{"compound": "RuCuAl2", "space_group": "P4/mmm", "system": "-1% biaxial strain in the (100) plane", "method": "PET-OMat-S (machine-learned potential)", "remark": "without LO-TO splitting", "highest-frequency Γ mode without LO–TO splitting [cm-1]": 424}
{"compound": "CsKNiF₆ (cesium potassium nickel fluoride)", "space_group": "F4̄3m", "method": "MACE-MPA-0 (machine-learned potential)", "remark": "without LO-TO splitting", "highest-frequency Γ mode without LO–TO splitting [cm-1]": 506}
{"compound": "CsCl-type ScAl", "system": "+1.5% (111) biaxial strain", "method": "GGA-PBE", "remark": "without LO-TO splitting", "highest-frequency Γ mode without LO–TO splitting [cm-1]": 280}
{"compound": "NaAs", "space_group": "P4/mmm", "method": "GGA-PBE", "remark": "without LO-TO splitting", "highest-frequency Γ mode without LO–TO splitting [cm-1]": 209}
{"compound": "Th₃Si₂ (thorium silicide)", "space_group": "P4/mbm", "system": "+2% (100) biaxial strain", "method": "r²SCAN", "remark": "without LO-TO splitting", "highest-frequency Γ mode without LO–TO splitting [cm-1]": 311}
{"compound": "ScYTa₂O₈ (scandium yttrium tantalum oxide)", "space_group": "C2", "method": "GGA-PBE", "remark": "without LO-TO splitting", "highest-frequency Γ mode without LO–TO splitting [cm-1]": 789}
{"compound": "SnTeO₅", "space_group": "Pnma", "method": "GGA-PBE", "remark": "without LO-TO splitting", "highest-frequency Γ mode without LO–TO splitting [cm-1]": 916}
{"compound": "Sr-Al compound SrAl₄", "space_group": "I4/mmm", "system": "ε_[001] = +3%, uniaxial", "method": "PBE+D3(BJ)", "remark": "without LO-TO splitting", "highest-frequency Γ mode without LO–TO splitting [cm-1]": 347}
{"compound": "Ga₄P₃As", "space_group": "Pmm2", "method": "GFN1-xTB (tight binding)", "remark": "without LO-TO splitting", "highest-frequency Γ mode without LO–TO splitting [cm-1]": 332}
{"compound": "InAl₂BP₄", "space_group": "P3m1", "system": "ε_[0001] = -0.75%, uniaxial", "method": "GFN1-xTB (tight binding)", "remark": "without LO-TO splitting", "highest-frequency Γ mode without LO–TO splitting [cm-1]": 648}
{"compound": "zincblende ZnS", "space_group": "F4̄3m", "observed": "highest zone-centre phonon = 277 cm⁻¹ (Raman scattering at room temperature)", "method": "LDA", "remark": "without LO-TO splitting", "highest-frequency Γ mode without LO–TO splitting [cm-1]": 295}
{"compound": "CaF₂ (calcium fluoride)", "space_group": "Pnma", "observed": "CaF2 (fluorite, Fm-3m): highest zone-centre phonon = 323 cm⁻¹ (single crystal, 300 K, Raman spectroscopy)", "method": "PET-OMAD-S (machine-learned potential)", "remark": "without LO-TO splitting", "highest-frequency Γ mode without LO–TO splitting [cm-1]": 412}